rutile-type SiO2, (100) slab, 12.7 Å film
functional: HSE06@PBE
theoretical electronic band gap: 6.52 eV
measured: bulk SiO2 (P42/mnm): optical gap 8.75 eV (single crystal, 290 K, optical absorption threshold)